First-principles data

Compound  Space group  Case  experiment  Method  net magnetic moment μ [Bohr magnetons per atom]
post-perovskite ferric oxide  No. 63  under biaxial strain of +1.2% in the (010) plane  unstrained Fe2O3 (maghemite (γ)): saturation moment per atom 0.476 μB (0 K)  DFT-r2SCAN  1.99
manganese aluminum  No. 221  under biaxial strain of +0.5% in the (110) plane  -  DFT-HSE06  1.79
Fe$_{2}$Pt$_{2}$PdNi$_{2}$  No. 12  [001] axis strained uniaxially by +0.5%  -  DFT-PBEsol  1.15
MnFe$_{2}$CoNi  No. 42  [010] axis strained uniaxially by +1%  -  DFT-HSE06  2.36
MnFe$_{3}$Co$_{2}$Pd$_{2}$  No. 38  at 15 gigapascals  -  DFT-r2SCAN  2.03
PdNO$_{2}$F$_{6}$  No. 65  -  -  rev-vdW-DF2  0.10
Cr$_{2}$FeGaN  No. 123  -  -  PBEsol+SOC  0.68
TiMnTe4  C2/m  at 8 GPa  -  MS1  0.54
TiCoNi$_{2}$  No. 123  at the lattice parameters of TiNi$_{2}$Pd  -  DFT-PBEsol  0.19
FeCo$_{15}$Ni$_{4}$  No. 123  -  -  DFT-PBEsol  1.46
Ta$_{3}$WCo$_{8}$  No. 160  ferromagnetic order  -  DFT (LDA)  0.01
ZnMn$_{2}$CrO$_{6}$  No. 146  -  -  DFT-HSE06  0.40
CrRh$_{2}$Te$_{4}$  No. 12  -  -  HSE12s  0.59
Ag$_{2}$CoGeSe$_{4}$  No. 31  parallel spins  -  HISS  0.38
rhombohedral BiFeO3  R3c  +1.8% shear strain between [0001] and [11-20]  BiFeO3 (perovskite): saturation moment per atom 0.01 μB (in a saturating field, 5 K, weak ferromagnetism of canted antiferromagnet, epitaxial film, SQUID magnetometry)  DFT-PBEsol  0.00
ZnCuAl4O8  F-43m  at 8 GPa  -  DFT (LDA)  0.07
delafossite CuFeO2  R-3m  -  saturation moment per atom 1.25 μB (delafossite, rhombohedral, powder, in a saturating field, 8 K, pulsed-field magnetization)  MS0  1.25
RbFeF$_{6}$  No. 166  at the lattice parameters of RbRuF$_{6}$  -  DFT-r2SCAN  0.38
Ti2AgAl3  P63/mmc  -  -  DFT-r2SCAN  0.29
manganese disulfide  No. 186  under biaxial strain of -1.2% in the (0001) plane  -  rev-vdW-DF2  0.92
InMnI$_{3}$  No. 12  -  -  TM  1.00
CsRb$_{2}$MnO$_{4}$  No. 121  at 1.5 gigapascals  -  rMS-RPBEl  0.25
FeCoCl$_{3}$I  No. 1  at the lattice parameters of CuCoCl$_{3}$I  -  DFT-HSE06  1.17
Eu2MnH6  P-3m1  -  -  TM  1.58